{"formula": "monoclinic In2GaAsPSb", "sg": "Cm, no. 8", "xc": "optB86b-vdW", "volume [Å³ per atom]": 27.9}
{"formula": "tetragonal Ag2HgI4", "sg": "I-42m, no. 121", "xc": "r2SCAN+D3(BJ)", "volume [Å³ per atom]": 36.9, "experiment": "Ag2HgI4 (I-4): volume = 36.01 Å³/atom (diffraction)"}
{"formula": "trigonal Fe2CoIr6", "sg": "P-31m, no. 162", "xc": "TM", "volume [Å³ per atom]": 13.3}
{"formula": "MnCo2Sn", "sg": "Fm-3m", "case": "+3% biaxial strain in the (001) plane", "xc": "LDA", "volume [Å³ per atom]": 12.8, "experiment": "unstrained MnCo2Sn (Fm-3m): volume = 13.57 Å³/atom (diffraction)"}
{"formula": "K2NiF4-type Rb2ZnF4", "xc": "PET-MAD-S 1.6 (machine-learned potential)", "volume [Å³ per atom]": 16.6}
{"formula": "tetragonal Pt3AuZn2", "sg": "P4/mmm, no. 123", "xc": "PET-OMAD-S (machine-learned potential)", "volume [Å³ per atom]": 14.6}
{"formula": "MgCd3Hg2S6", "sg": "P3m1", "case": "+0.8% uniaxial strain along [11-20]", "xc": "r²SCAN", "volume [Å³ per atom]": 25.2}
{"formula": "orthorhombic MoCo2", "sg": "Cmcm, no. 63", "xc": "HSE06", "volume [Å³ per atom]": 11.6}
{"formula": "LaPdPb2Si", "sg": "I4mm", "xc": "TM", "volume [Å³ per atom]": 24.1}
{"formula": "AlAsO4", "sg": "I-4", "case": "+1% biaxial strain in the (001) plane", "xc": "r²SCAN", "volume [Å³ per atom]": 16.6, "experiment": "unstrained AlAsO4 (P3121): volume = 13.61 Å³/atom (173 K, diffraction)"}
{"formula": "LiHfNO", "sg": "Pmmn", "xc": "PBEsol", "volume [Å³ per atom]": 10.5}
{"formula": "tetragonal CaLa2InS", "sg": "P4/mmm, no. 123", "xc": "PBEsol", "volume [Å³ per atom]": 31.2}
{"formula": "Ni2CuAl", "sg": "I4/mmm", "xc": "PET-OMat-S (machine-learned potential)", "volume [Å³ per atom]": 11.5}
{"formula": "tetragonal Mo2IrRh", "sg": "P4/mmm, no. 123", "case": "+0.8% biaxial strain parallel to (001)", "xc": "PBEsol", "volume [Å³ per atom]": 14.5}
{"formula": "Ba2MgIn3", "sg": "Cm", "xc": "N12", "volume [Å³ per atom]": 31.8}
{"formula": "tetragonal LaMn2AlGaSi", "sg": "P4mm, no. 99", "xc": "PBEsol", "volume [Å³ per atom]": 17.2}
{"formula": "triclinic Ba2Sn3PbO6", "sg": "P1, no. 1", "xc": "PBEsol", "volume [Å³ per atom]": 20.6}
{"formula": "TaVN2", "sg": "P-6", "xc": "PET-OMat-S (machine-learned potential)", "volume [Å³ per atom]": 10.6}
{"formula": "hexagonal SnSiO4", "sg": "P63, no. 173", "xc": "PBEsol", "volume [Å³ per atom]": 19.2}
{"formula": "Ca2ZrTiN4", "sg": "P2/m", "case": "at 4 GPa", "xc": "PBEsol", "volume [Å³ per atom]": 11.9}
{"formula": "tetragonal Pb6CdSe7", "sg": "I4/mmm, no. 139", "xc": "GFN1-xTB (tight binding)", "volume [Å³ per atom]": 26.1}
{"formula": "Ba5SSe4", "sg": "Immm", "case": "+0.8% uniaxial strain along [010]", "xc": "LDA", "volume [Å³ per atom]": 33.6}
{"formula": "HfAuNiZn", "sg": "F-43m", "xc": "SCAN", "volume [Å³ per atom]": 15.2}
{"formula": "Mg3NSb", "sg": "Pm-3m", "xc": "PBEsol", "volume [Å³ per atom]": 16.3}
{"formula": "orthorhombic GaAl3Sb4", "sg": "Pmm2, no. 25", "xc": "LDA", "volume [Å³ per atom]": 28.2}
{"formula": "orthorhombic TiV2SiC4", "sg": "Pmm2, no. 25", "xc": "AM05", "volume [Å³ per atom]": 11.4}
{"formula": "orthorhombic Ca3Fe2O5", "sg": "Immm, no. 71", "xc": "PBEsol", "remark": "doubtful", "volume [Å³ per atom]": 11.7}
{"formula": "YScAl2O6", "sg": "R-3", "xc": "SevenNet-l3i5 (machine-learned potential)", "volume [Å³ per atom]": 12.0}
{"formula": "rhombohedral Ba2PtSe", "sg": "R-3m, no. 166", "xc": "r²SCAN", "volume [Å³ per atom]": 34.7}
{"formula": "Pt3Al", "sg": "R-3m", "xc": "HSE06", "volume [Å³ per atom]": 14.6}
{"formula": "hexagonal CaCuP", "sg": "P63/mmc, no. 194", "xc": "optB88-vdW", "volume [Å³ per atom]": 18.6}
{"formula": "La2O2ClI", "sg": "P4mm", "xc": "LDA", "remark": "doubtful: it relaxed to a cell whose proportions differ from the given one's by over 8%", "volume [Å³ per atom]": 21.5}